We ran PET-OMat-S (machine-learned potential) on SnGeSi4 [Imm2] (at 0.5 GPa) and found that its orientation-averaged phonon thermal conductivity at 300 K is 42.98 W/m·K and its Tr(κ_L)/3 at 300 K with zero isotopic mass variance is 48.10 W/m·K.
When ordered Mg0.25Zn0.75O [P-4m2] (+1% equibiaxial strain in (001)) is calculated with PET-OMat-S (machine-learned potential), the orientation-averaged phonon thermal conductivity at 300 K is 28.75 W/m·K, the κ_lat ⊥ c at 300 K is 29.95 W/m·K, the c-axis component of the lattice thermal conductivity tensor at 300 K is 26.36 W/m·K and the Tr(κ_L)/3 at 300 K with zero isotopic mass variance is 30.66 W/m·K.
As measured, Ge (Fd-3m) has a thermal conductivity of 63 W/(m K) (300 K, lattice part). As measured, Ge (diamond cubic, Fd-3m) has a thermal conductivity of 58.6 W/(m K) (298 K). As measured, Ge (diamond, Fd-3m) has a thermal conductivity of 0.6 W/(cm K). We ran PET-OMAD-S (machine-learned potential) on hexagonal-diamond germanium [P63/mmc] (initially hexagonal diamond) and found that its orientation-averaged phonon thermal conductivity at 300 K is 31.24 W/m·K, its κ_lat ⊥ c at 300 K is 31.69 W/m·K, its c-axis component of the lattice thermal conductivity tensor at 300 K is 30.34 W/m·K and its Tr(κ_L)/3 at 300 K with zero isotopic mass variance is 34.43 W/m·K.
Experimentally, Y2O3 (Ia-3) has a thermal conductivity of 14 W/(m K) (293 K) and a thermal conductivity of 13.4 W/(m K) (single crystal, undoped). Experimentally, Y2O3 (cubic, Ia-3) has a thermal conductivity of 13.5 W/(m K) (single crystal, 300 K). When A-type yttrium oxide is calculated with DFT (r2SCAN), the orientation-averaged phonon thermal conductivity at 300 K is 6.018 W/m·K, the κ_lat ⊥ c at 300 K is 6.027 W/m·K, the c-axis component of the lattice thermal conductivity tensor at 300 K is 6.000 W/m·K and the Tr(κ_L)/3 at 300 K with zero isotopic mass variance is 6.020 W/m·K.
When ordered Mg0.5Zn0.5O [I41/amd] is calculated with PET-MAD-S 1.6 (machine-learned potential), the orientation-averaged phonon thermal conductivity at 300 K is 14.16 W/m·K, the κ_lat ⊥ c at 300 K is 14.55 W/m·K, the c-axis component of the lattice thermal conductivity tensor at 300 K is 13.38 W/m·K and the Tr(κ_L)/3 at 300 K with zero isotopic mass variance is 14.34 W/m·K.
When CaCd2O3 [P-3m1] is calculated with PET-OMAD-S (machine-learned potential), the orientation-averaged phonon thermal conductivity at 300 K is 5.106 W/m·K, the κ_lat ⊥ c at 300 K is 5.572 W/m·K, the c-axis component of the lattice thermal conductivity tensor at 300 K is 4.176 W/m·K and the Tr(κ_L)/3 at 300 K with zero isotopic mass variance is 5.161 W/m·K.
When GaAl3N4 [P3m1] (at 15 GPa) is calculated with PET-OMat-S (machine-learned potential), the orientation-averaged phonon thermal conductivity at 300 K is 178.8 W/m·K, the κ_lat ⊥ c at 300 K is 221.1 W/m·K, the c-axis component of the lattice thermal conductivity tensor at 300 K is 94.42 W/m·K and the Tr(κ_L)/3 at 300 K with zero isotopic mass variance is 187.9 W/m·K.
In experiments on unstrained ZnTe (F-43m), the thermal conductivity is 0.18 W/(cm K) (300 K, lattice part). In experiments on unstrained ZnTe (cubic, F-43m), the thermal conductivity is 0.18 W/(cm K) (300 K). When wurtzite zinc telluride (shear strain of +3.38% between the [1-100] and [11-20] directions) is calculated with DFT (r2SCAN), the orientation-averaged phonon thermal conductivity at 300 K is 14.72 W/m·K, the κ_lat ⊥ c at 300 K is 14.99 W/m·K, the c-axis component of the lattice thermal conductivity tensor at 300 K is 14.17 W/m·K and the Tr(κ_L)/3 at 300 K with zero isotopic mass variance is 15.28 W/m·K.
We ran PET-OMat-S (machine-learned potential) on LiBeSb [P63mc] and found that its orientation-averaged phonon thermal conductivity at 300 K is 11.07 W/m·K, its κ_lat ⊥ c at 300 K is 9.969 W/m·K, its c-axis component of the lattice thermal conductivity tensor at 300 K is 13.27 W/m·K and its Tr(κ_L)/3 at 300 K with zero isotopic mass variance is 11.31 W/m·K.
We ran PET-OMat-S+D3(BJ) (machine-learned potential) on ordered Sc0.5Ga0.5N [R-3m] (uniaxially strained by -2% along [0001]) and found that its orientation-averaged phonon thermal conductivity at 300 K is 13.15 W/m·K, its κ_lat ⊥ c at 300 K is 13.74 W/m·K, its c-axis component of the lattice thermal conductivity tensor at 300 K is 11.97 W/m·K and its Tr(κ_L)/3 at 300 K with zero isotopic mass variance is 13.24 W/m·K.
When GeSi5 [I-4m2] (at 1 GPa) is calculated with PET-OMat-S (machine-learned potential), the orientation-averaged phonon thermal conductivity at 300 K is 61.09 W/m·K, the κ_lat ⊥ c at 300 K is 68.42 W/m·K, the c-axis component of the lattice thermal conductivity tensor at 300 K is 46.42 W/m·K and the Tr(κ_L)/3 at 300 K with zero isotopic mass variance is 67.48 W/m·K.
We ran PET-MAD-S 1.6 (machine-learned potential) on AlBN2 [P-4m2] and found that its orientation-averaged phonon thermal conductivity at 300 K is 139.2 W/m·K, its κ_lat ⊥ c at 300 K is 159.6 W/m·K, its c-axis component of the lattice thermal conductivity tensor at 300 K is 98.54 W/m·K and its Tr(κ_L)/3 at 300 K with zero isotopic mass variance is 143.4 W/m·K.
We ran PET-MAD-S 1.6+D3(BJ) (machine-learned potential) on Mg2Al2Se5 [P-3m1] and found that its orientation-averaged phonon thermal conductivity at 300 K is 6.443 W/m·K, its κ_lat ⊥ c at 300 K is 8.909 W/m·K, its c-axis component of the lattice thermal conductivity tensor at 300 K is 1.510 W/m·K and its Tr(κ_L)/3 at 300 K with zero isotopic mass variance is 6.702 W/m·K.
We ran PET-MAD-S 1.6 (machine-learned potential) on Mg2ZnO3 [I4/mmm] and found that its orientation-averaged phonon thermal conductivity at 300 K is 17.66 W/m·K, its κ_lat ⊥ c at 300 K is 19.39 W/m·K and its Tr(κ_L)/3 at 300 K with zero isotopic mass variance is 18.31 W/m·K.
When AlGeO3 [P-31m] (at 10 GPa) is calculated with PET-MAD-S 1.6 (machine-learned potential), the orientation-averaged phonon thermal conductivity at 300 K is 41.84 W/m·K, the κ_lat ⊥ c at 300 K is 51.26 W/m·K, the c-axis component of the lattice thermal conductivity tensor at 300 K is 23.01 W/m·K and the Tr(κ_L)/3 at 300 K with zero isotopic mass variance is 43.45 W/m·K.
When Zn3S2Se [P3m1] (+3% biaxial strain in the (0001) plane) is calculated with PET-OMAD-S+D3(BJ) (machine-learned potential), the orientation-averaged phonon thermal conductivity at 300 K is 15.89 W/m·K, the κ_lat ⊥ c at 300 K is 16.69 W/m·K, the c-axis component of the lattice thermal conductivity tensor at 300 K is 14.28 W/m·K and the Tr(κ_L)/3 at 300 K with zero isotopic mass variance is 16.67 W/m·K.
Experiment gives LiIO3 (P63) at ambient pressure a thermal conductivity of 1.27 W/(m K) (in the basal plane, 298 K) and a thermal conductivity of 0.65 W/(m K) (along c, 298 K). When alpha-lithium iodate (at 5 GPa) is calculated with PET-MAD-S 1.6+D3(BJ) (machine-learned potential), the orientation-averaged phonon thermal conductivity at 300 K is 5.090 W/m·K, the κ_lat ⊥ c at 300 K is 4.681 W/m·K, the c-axis component of the lattice thermal conductivity tensor at 300 K is 5.908 W/m·K and the Tr(κ_L)/3 at 300 K with zero isotopic mass variance is 5.101 W/m·K.
When Sc3AlN4 [C2/m] is calculated with PET-MAD-S 1.6 (machine-learned potential), the orientation-averaged phonon thermal conductivity at 300 K is 14.99 W/m·K and the Tr(κ_L)/3 at 300 K with zero isotopic mass variance is 15.00 W/m·K.
Experimentally, ZnSe (F-43m) has a thermal conductivity of 17.68 W/(m K) (295 K, photopyroelectric diffusivity and effusivity). Experimentally, ZnSe (cubic, F-43m) has a thermal conductivity of 18 W/(m K) (single crystal). When hexagonal zinc selenide is calculated with DFT (PBEsol), the orientation-averaged phonon thermal conductivity at 300 K is 17.32 W/m·K, the κ_lat ⊥ c at 300 K is 17.12 W/m·K and the Tr(κ_L)/3 at 300 K with zero isotopic mass variance is 18.10 W/m·K.
When CdI2-type hafnium disulfide (at 1 GPa) is calculated with PET-OMat-S+D3(BJ) (machine-learned potential), the orientation-averaged phonon thermal conductivity at 300 K is 12.18 W/m·K, the κ_lat ⊥ c at 300 K is 16.15 W/m·K, the c-axis component of the lattice thermal conductivity tensor at 300 K is 4.249 W/m·K and the Tr(κ_L)/3 at 300 K with zero isotopic mass variance is 12.28 W/m·K.
When LiBaBi [P4/nmm] is calculated with DFT (r2SCAN), the orientation-averaged phonon thermal conductivity at 300 K is 2.568 W/m·K, the κ_lat ⊥ c at 300 K is 2.988 W/m·K, the c-axis component of the lattice thermal conductivity tensor at 300 K is 1.728 W/m·K and the Tr(κ_L)/3 at 300 K with zero isotopic mass variance is 2.597 W/m·K.
We ran DFT (r2SCAN) on ordered Mg0.4Zn0.6O [I-4m2] (-1% equibiaxial strain in (001)) and found that its orientation-averaged phonon thermal conductivity at 300 K is 28.43 W/m·K, its κ_lat ⊥ c at 300 K is 33.80 W/m·K and its Tr(κ_L)/3 at 300 K with zero isotopic mass variance is 30.63 W/m·K.
When ordered Ga0.25Al0.75P0.5As0.5 [Amm2] (at 4 GPa) is calculated with PET-OMat-S (machine-learned potential), the orientation-averaged phonon thermal conductivity at 300 K is 35.77 W/m·K and the Tr(κ_L)/3 at 300 K with zero isotopic mass variance is 36.38 W/m·K.
Experimentally, In0.5Ga0.5Sb (alloy, F-43m) has a thermal conductivity of 0.053 W/(cm K) (polycrystal, 300 K). When ordered In0.5Ga0.5Sb [P-4m2] (superlattice with a 2 + 2 repeat) is calculated with DFT (r2SCAN), the orientation-averaged phonon thermal conductivity at 300 K is 11.95 W/m·K, the κ_lat ⊥ c at 300 K is 13.10 W/m·K, the c-axis component of the lattice thermal conductivity tensor at 300 K is 9.645 W/m·K and the Tr(κ_L)/3 at 300 K with zero isotopic mass variance is 12.06 W/m·K.
We ran DFT (r2SCAN) on BeZnSe2 [Pmc21] and found that its orientation-averaged phonon thermal conductivity at 300 K is 18.26 W/m·K and its Tr(κ_L)/3 at 300 K with zero isotopic mass variance is 19.79 W/m·K.
We ran PET-OMAD-S (machine-learned potential) on Cd2HgS3 [Cmc21] and found that its orientation-averaged phonon thermal conductivity at 300 K is 1.894 W/m·K and its Tr(κ_L)/3 at 300 K with zero isotopic mass variance is 1.913 W/m·K.
Measurements on CaF2 (Fm-3m) find a thermal conductivity of 9.7 W/(m K) (fluorite, 300 K). When cubic calcium fluoride is calculated with DFT (PBEsol), the orientation-averaged phonon thermal conductivity at 300 K is 8.793 W/m·K and the Tr(κ_L)/3 at 300 K with zero isotopic mass variance is 8.832 W/m·K.
Experimentally, CdSe (P63mc) has a thermal conductivity of 7.498 W/(m K) (295 K, photopyroelectric diffusivity and effusivity), a thermal conductivity of 6.2 W/(m K) (hexagonal, point group 6mm, single crystal, in the basal plane, 293 K) and a thermal conductivity of 6.9 W/(m K) (hexagonal, point group 6mm, single crystal, along c, 293 K). When hexagonal cadmium selenide is calculated with DFT (r2SCAN), the orientation-averaged phonon thermal conductivity at 300 K is 8.352 W/m·K, the κ_lat ⊥ c at 300 K is 8.300 W/m·K, the c-axis component of the lattice thermal conductivity tensor at 300 K is 8.457 W/m·K and the Tr(κ_L)/3 at 300 K with zero isotopic mass variance is 8.572 W/m·K.
When Al3PAsSb [P3m1] (+2.4% equibiaxial strain in (11-20)) is calculated with PET-OMat-S (machine-learned potential), the orientation-averaged phonon thermal conductivity at 300 K is 23.70 W/m·K, the κ_lat ⊥ c at 300 K is 27.61 W/m·K, the c-axis component of the lattice thermal conductivity tensor at 300 K is 15.87 W/m·K and the Tr(κ_L)/3 at 300 K with zero isotopic mass variance is 24.03 W/m·K.
We ran DFT (r2SCAN) on ordered AlSb0.5As0.5 [P-4m2] and found that its orientation-averaged phonon thermal conductivity at 300 K is 53.45 W/m·K, its κ_lat ⊥ c at 300 K is 55.01 W/m·K, its c-axis component of the lattice thermal conductivity tensor at 300 K is 50.33 W/m·K and its Tr(κ_L)/3 at 300 K with zero isotopic mass variance is 54.87 W/m·K.
When ordered Mg0.75Zn0.25O [P4/mmm] is calculated with DFT (r2SCAN), the orientation-averaged phonon thermal conductivity at 300 K is 22.02 W/m·K, the κ_lat ⊥ c at 300 K is 24.59 W/m·K, the c-axis component of the lattice thermal conductivity tensor at 300 K is 16.87 W/m·K and the Tr(κ_L)/3 at 300 K with zero isotopic mass variance is 22.84 W/m·K.
Experimentally, SrMoO4 (I41/a) has a thermal conductivity of 4 W/(m K) (tetragonal, single crystal, along a, 300 K), a thermal conductivity of 4.04 W/(m K) (in the basal plane, 295 K, quoted from Flournoy and Brixner 1965) and a thermal conductivity of 4.16 W/(m K) (along c, 295 K, quoted from Flournoy and Brixner 1965). When scheelite-type strontium molybdate is calculated with DFT (PBEsol), the orientation-averaged phonon thermal conductivity at 300 K is 3.099 W/m·K, the κ_lat ⊥ c at 300 K is 3.281 W/m·K, the c-axis component of the lattice thermal conductivity tensor at 300 K is 2.734 W/m·K and the Tr(κ_L)/3 at 300 K with zero isotopic mass variance is 3.134 W/m·K.